DFT results

- C$_{22}$H$_{18}$Cl$_{2}$N$_{2}$Pd [#2], under an applied pressure of 2 GPa: r2SCAN+D3(BJ) mean atomic volume 9 A^3/atom [measured: C22H18Cl2N2Pd (P-1) at ambient pressure: volume = 10.53 Å³/atom (200 K, diffraction)]